| Formula | Space group | System | Method | Remark | Result | measured |
|---|---|---|---|---|---|---|
| YFe2Ge2 | I4/mmm, No. 139 | - | DFT-r2SCAN | - | shear modulus 58 GPa; Young's modulus 149 GPa | - |
| AlHf4N3 | Pm-3m, No. 221 | - | DFT-r2SCAN | - | shear modulus 119 GPa; Young's modulus 296 GPa | - |
| Ba2WO5 | P1, No. 1 | - | an optimally tuned hybrid with spin-orbit coupling | - | calculated band gap 5.38 eV | Ba2WO5 (Pnma): band gap 3.9 eV (powder, UV-vis diffuse reflectance) |
| SiTe | Cmc21 | scheme: MBD-FI, parts: layers | HSE06+TS (on r²SCAN+rVV10's structures) | - | exfoliation energy in HSE06+TS 18.2 meV/Å² | - |
| T2-phase Ta5GeB2 | - | - | DFT-r2SCAN | - | shear modulus 168 GPa; Young's modulus 412 GPa | - |
| LiHg2GaS4 | I-42m, No. 121 | - | r²SCAN+rVV10 | - | calculated least direct gap 1.38 eV | - |
| CuCdAlS3 | Cm, No. 8 | - | DFT-r2SCAN | - | volume 20.5 Å³ per atom | - |
| RbSc5Te8 | C2/m, No. 12 | - | DFT-r2SCAN | - | bulk modulus 32 GPa | - |
| orthorhombic perovskite yttrium scandate | - | - | DFT-r2SCAN | - | formation energy -3.86 eV per atom | - |
| TiPtAl | P63/mmc, No. 194 | - | r²SCAN+DMFT at 600 K with a fixed double counting | - | magnetic ions' share of the states at the poorer edge of the gap by DMFT, taken as 0 if there is no gap or a wide band sets it 0.00 % | - |
| ordered Ge0.125Si0.875 | R3m, No. 160 | (10-14) surface plane | DFT-r2SCAN | may be polar | surface energy 1.54 J/m² | - |
| HfZr5N6 | C2/m, No. 12 | - | DFT-r2SCAN | - | net magnetic moment 0.00 μB per atom | - |
| Hf5CuBi3 | P63/mcm, No. 193 | - | DFT-r2SCAN | - | bulk modulus 120 GPa | - |
| ordered Mg0.5Zn0.5Fe2O4 | R3m, No. 160 | - | r²SCAN+U | - | calculated least direct gap 2.30 eV | - |
| zinc-blende aluminum arsenide | - | - | DD-r²SCANH with spin-orbit coupling | - | excess of the least direct gap over the band gap by DD-r2SCANH 0.93 eV | - |
| thortveitite-type indium disilicate | - | - | AFQMC on cohesion (against r²SCAN+rVV10) | - | correction by AFQMC to the cohesive energy -0.10 eV per atom | - |